Simulation summary

At the optPBE-vdW level, In$_5$Ga$_3$N$_8$ [C2/m, no. 12] shows a calculated energy gap of 0.2 eV.
According to PET-OMAD-S+D3(BJ) (machine-learned potential), TaNb$_2$VN$_4$ [Pmm2, no. 25] (under biaxial strain of +3% in the (001) plane) has a lowest zone-center optical phonon frequency (negative if imaginary) of 163.2 1/cm.
At the DFT (LDA) level, Mn$_6$In$_2$N [P4/mmm, no. 123] (remark: doubtful: it includes the strain energy of another functional's geometry) shows a formation energy of 0.2 eV/atom.
At the SevenNet-0 (machine-learned potential) level, CaInSn [P6$_3$/mmc, no. 194] shows a formation energy of -0.4 eV/atom.
At the DFT-PBEsol level, HfPd$_2$NiGe$_2$ [P$\bar{4}$m2, no. 115] shows a volume per atom of 16 Å^3/atom.
At the DFT (r2SCAN) level, BaSrNi6 [R-3m] (at 2 GPa) shows a N(E) within ~0.2 eV of E$_F$ of 0.827 states/eV per atom.
According to DFT-PBEsol, La$_2$FeIn [P4/mmm, no. 123] has a net magnetization of 0.2 Bohr magnetons per atom.
According to hybrid DFT (HSE06), Ir$_2$Si [I4/mmm, no. 139] (with the lattice vectors of Pt$_2$Si) has a calculated energy gap of 0.0 eV.
At the MACE-MPA-0 (machine-learned potential) level, CaMg$_6$Lu [P$\bar{6}$m2, no. 187] shows a volume per atom of 25 Å^3/atom.
At the DFT (r2SCAN) level, Fe10MnCo [P-1] (remark: doubtful: the run may have ended in a false, metastable or unconverged electronic or spin state) shows a mass per unit volume of 8.047 g/cm³, an avg. NN distance r$_{NN}$ of 2.450 angstrom, a cell length a of 4.728 angstrom, a lattice parameter b of 5.694 angstrom, a unit-cell parameter c of 6.205 angstrom and an avg. NN distance at the Mn site (8 neighbors) of 2.454 angstrom.
At the DFT (r2SCAN) level, Ca$_2$BiI [R$\bar{3}$m, no. 166] shows an electron effective mass of 0.41 m₀.
According to DFT-PBEsol, La$_3$YAl$_2$O$_9$ [P3m1, no. 156] has an electron effective mass of 0.57 m₀.
At the MACE-MPA-0 (machine-learned potential) level, Ta$_3$Cr$_4$ [I4/mmm, no. 139] (with the lattice vectors of Ta$_3$Nb$_4$) shows a C$_{44}$ of 22.54 GPa, a Voigt-Reuss-Hill Poisson ratio ν$_{VRH}$ of -0.073, a polycrystalline longitudinal elastic wave velocity v$_l$ of 2.429 km/s, an aggregate shear-wave velocity V$_S$ of 1.775 km/s and a Debye temperature Θ$_D$ from the average sound velocity of 216.3 K.
At the DFT-PBEsol level, Ca$_2$Au$_2$Ga$_3$Al [Cm, no. 8] (P = 8 GPa) shows a N(E) within ~0.2 eV of E$_F$ of 0.296 states/eV per atom.
According to hybrid DFT (HSE06), magnesium metasilicate ilmenite (-1.5% uniaxial strain parallel to [1$\bar{1}$00]) has an electron effective mass of 0.40 m₀.
At the GW (G0W0 from HSE06) level, Rb$_2$PtC$_6$N$_6$ [P$\bar{3}$1m, no. 162] shows a calculated minimum vertical band gap of 9.773 eV.
According to r²SCAN+SOC, Heusler InMnAu$_2$ has a calculated energy gap of 0.0 eV.
At the PET-OMAD-S (machine-learned potential) level, TaVSi$_2$As$_2$ [P4mm, no. 99] (under biaxial strain of +3.6% in the (110) plane) shows a volume per atom of 16 Å^3/atom.
At the PET-OMat-S (machine-learned potential) level, NbRhPtPd [P4mm] shows a bulk modulus B of 197 GPa.
At the GFN1-xTB (tight binding) level, platinum monosulfide [F$\bar{4}$3m, no. 216] shows a volume per atom of 22 Å^3/atom. In experiments on PtS (P42/mmc), the volume is 18.36 Å³/atom (diffraction).
At the SG4 level, Y$_4$RuNi$_3$ [I4/mmm, no. 139] (under biaxial strain of +1.5% in the (001) plane) shows a N(E) within ~0.4 eV of E$_F$ of 0.647 states/eV per atom.
At the DFT-PBEsol level, Hf$_3$Nb$_3$N$_4$O$_6$ [Amm2, no. 38] shows a formation energy of -2.3 eV/atom.
According to WC, Sc$_2$PdAg [Fm$\bar{3}$m, no. 225] has a bulk modulus B of 113 GPa.
At the HSE06+D3(BJ) level, NbSnS2Se2 [P-3m1] (+0.5% biaxial strain in the (0001) plane) shows a calculated energy gap of 0.0 eV.